First-principles data

crystal	space group	case	experimental value	theory	result
WFeIr2	P4/mmm	on the lattice of NbFeIr2	-	r²SCAN	magnetic moment per atom 0.5 μB/atom
C16H10O4S10	P-1	-	a = 8.117, b = 9.283, c = 14.75 Å (single crystal, 110 K, single-crystal X-ray diffraction, on the paper's own axes)	r2SCAN+D3(BJ)	cell length a 8.068 Å; lattice parameter b 9.288 Å; lattice parameter c 14.67 Å; mass density 1.836 g/cm3; mean NN distance 1.341 Å; minimum first-shell distance around C 1.084 Å
Ag2 Au1 Ni3 Pd3 Sn6	R3	ε_biax = +2% in the (10-10) plane, all other strains zero	-	PBEsol	calculated energy gap 0.0 eV
A15 Cr3Rh	-	[110], [001] shear strain component = +4.5%	-	PBEsol	N(E) within ~0.2 eV of EF 1.598 states/eV per atom; energy relative to the unstrained structure 6.160 meV atom⁻¹; shear stress σs 3.547 GPa
In2Ga3N5	R3m	+0.5% uniaxial strain along [11-20]	-	r²SCAN	energy relative to the unstrained structure 0.191 meV atom⁻¹; uniaxial tensile stress (negative in compression) 1.041 GPa
Cu1 Ge2 In1 O6	R3	-	-	r²SCAN	average volume per atom 11 Å^3/atom
Br1 Cs2 F6 Fe1	I4/mmm	-	-	HSE06	magnetic moment per atom 0.5 μB/atom
Hg1 S3 Te1 Zn3	R3m	-	-	PET-MAD-S 1.6 (machine-learned potential)	bulk modulus 60 GPa
PbCd3Se2S2	P1	P1 order with 68% unlike pairs	-	SevenNet-l3i5 (machine-learned potential)	bulk modulus 25 GPa
Ge1 Pd1 Zr1	Pnma	-	-	PET-OMAD-S (machine-learned potential)	average volume per atom 17 Å^3/atom
O1 Zr3	R-3c	uniaxial [11-20] strain of +2.25%, laterally clamped	-	SCAN+rVV10	N(E) within ~0.2 eV of EF 0.410 states/eV per atom
β-Li3PO4	Pmn21	-3% uniaxial strain along [100]	-	PBEsol	static relative permittivity 5